Simulation summary

Experiment gives Li2SrTa2O7 (Cmcm) an optical gap of 3.9 eV (roughly, at an unstated temperature, by diffuse reflectance, on a powder). Within AM05, Ruddlesden–Popper Li2SrTa2O7 (I4/mmm) ((001) in-plane biaxial strain of -1.2%) is found to have a calculated smallest direct gap of 2.619 eV. calcite-type MgCO3 was studied in HSE06@PBE, where its calculated smallest direct gap equals 7.630 eV.